Computed values

Q: What does PBEsol give for AgGaTe2 [I-42d]?
A: The modulus of rigidity is 18 GPa and the Young's modulus (Y) is 49 GPa.

Q: What does r2SCAN give for the (11-3) surface of RbLiMoO4 [Cc]?
A: The surface energy is 0.36 J/m².

Task: estimate the r2SCAN result for the (111) face of Fe6Ga [C2/m].
Answer: surface energy 2.46 J/m²

Q: What does r²SCAN+rVV10 give for the (0001) surface of beta-InSe [P63/mmc]?
A: The surface energy is 0.13 J/m².

Task: estimate the r2SCAN result for CuGeSiP3 [Cm].
Answer: magnetic moment per atom 0.00 μ_B/atom

Task: estimate the the RPA on formation and cohesion (on r²SCAN's orbitals) result for LiCaN [Pnma].
Answer: E_coh (RPA) 3.30 eV atom⁻¹ and RPA energy of formation ΔE_f -0.71 eV atom⁻¹
Experimentally, LiCaN (Pnma) has a formation enthalpy of -217 kJ/mol (powder, high-temperature oxide melt drop solution calorimetry).

Q: What does r2SCAN give for Ag2CdSiS4 [Pc]?
A: The volume per atom is 22.3 A^3/atom.

Q: What does r2SCAN give for the (100) face of AlAsO4 [I41md]?
A: The ionization potential (IP) is 8.14 eV.